Formula; Symmetry; System; observed; Theory; Result
AlAs2B2P; Imm2; S_{As} defect, substituted fraction x = 1/18; -; r2SCAN meta-GGA; "lattice constant a 3.520 Å; unit cell dimension b 10.52 Å; c lattice constant 5.092 Å; doped-site bond distance d_avg, averaged over the 3 nearest neighbours 2.162 Å; per-atom volume change ΔV/V_0 -0.409 %"
barium gold silicide (BaAu3Si); P2_1/m; Sn_{Si} defect, substituted fraction x = 1/6; -; r2SCAN meta-GGA; "lattice constant a 4.709 Å; unit cell dimension b 9.306 Å; c lattice constant 5.314 Å; doped-site bond distance d_avg, averaged over the 6 nearest neighbours 2.741 Å; per-atom volume change ΔV/V_0 2.389 %"
cesium rubidium iridium oxide (CsRb2IrO4); I-4m2; -; -; r2SCAN meta-GGA; "lattice constant a 6.604 Å; c lattice constant 7.686 Å"
Nb-Mo-Pt compound NbMo2Pt; P4_2/mmc; Ta_{Mo} defect, substituted fraction x = 1/16; -; GGA-PBEsol; "lattice constant a 5.014 Å; c lattice constant 5.038 Å; doped-site bond distance d_avg, averaged over the 14 nearest neighbours 2.934 Å; per-atom volume change ΔV/V_0 0.511 %"
ordered Cd0.6Zn0.4S; Cm; -; -; r2SCAN meta-GGA; "lattice constant a 6.931 Å; unit cell dimension b 4.001 Å; c lattice constant 16.73 Å"
Pt2NiSi4; R-3m; -; -; r2SCAN meta-GGA; "lattice constant a 3.779 Å; c lattice constant 25.30 Å; density 8.935 g cm⁻³; average nearest-neighbor distance 2.379 Å; closest atom–atom distance 2.375 Å"
O2Te; P2_12_12_1; -; a = 4.351, b = 4.898, c = 8.576 Å (diffraction, on the paper's own axes); r2SCAN meta-GGA; "lattice constant a 4.407 Å; unit cell dimension b 4.870 Å; c lattice constant 8.763 Å"
Y2RuNiGa4; Amm2; La substituting for Y (next to 10 Ga and 3 Ni), 1 in 8; -; r2SCAN meta-GGA; "lattice constant a 6.905 Å; unit cell dimension b 4.106 Å; c lattice constant 10.18 Å; doped-site bond distance d_avg, averaged over the 13 nearest neighbours 3.162 Å; per-atom volume change ΔV/V_0 1.593 %"
samarium gold silicide (SmAu2Si2); I4/mmm; Ca_{Sm} defect, substituted fraction x = 1/5; -; GGA-PBEsol; "lattice constant a 4.284 Å; c lattice constant 10.11 Å; doped-site bond distance d_avg, averaged over the 16 nearest neighbours 3.274 Å; per-atom volume change ΔV/V_0 -0.112 %"
fct CoPt; -; Au_{Co} defect, substituted fraction x = 1/16; -; r2SCAN meta-GGA; "lattice constant a 2.704 Å; c lattice constant 3.724 Å; doped-site bond distance d_avg, averaged over the 12 nearest neighbours 2.741 Å; per-atom volume change ΔV/V_0 1.988 %"
Pd2Ni2Zn3; R-3m; -; -; r2SCAN meta-GGA; "lattice constant a 4.141 Å; c lattice constant 18.12 Å; density 9.744 g cm⁻³; average nearest-neighbor distance 2.497 Å; closest atom–atom distance 2.429 Å"
ordered Cs1.75K0.25CdPb; Cm; middle impurity pair; -; HSE06 hybrid DFT; "lattice constant a 17.98 Å; unit cell dimension b 14.16 Å; c lattice constant 12.09 Å; shortest K–K distance 4.880 Å"
yttrium bismuth oxide (YBiO3); C2/c; Zr_{Bi} defect, substituted fraction x = 1/8; -; r2SCAN meta-GGA; "lattice constant a 10.29 Å; unit cell dimension b 6.084 Å; c lattice constant 10.51 Å; doped-site bond distance d_avg, averaged over the 3 nearest neighbours 2.046 Å; per-atom volume change ΔV/V_0 -4.757 %"
Ta3Nb5; P4/mmm; -; -; r2SCAN meta-GGA; "lattice constant a 3.302 Å; c lattice constant 13.22 Å; density 11.61 g cm⁻³; average nearest-neighbor distance 2.854 Å; closest atom–atom distance 2.847 Å"
hexagonal WC; P-6m2; Fe substituting for W, 1 in 18; -; r2SCAN meta-GGA; "lattice constant a 2.904 Å; c lattice constant 2.820 Å; doped-site bond distance d_avg, averaged over the 6 nearest neighbours 2.168 Å; per-atom volume change ΔV/V_0 -1.119 %"
hafnium vanadium carbide (HfV3C4); R-3m; -; -; r2SCAN meta-GGA; "lattice constant a 3.030 Å; c lattice constant 29.46 Å"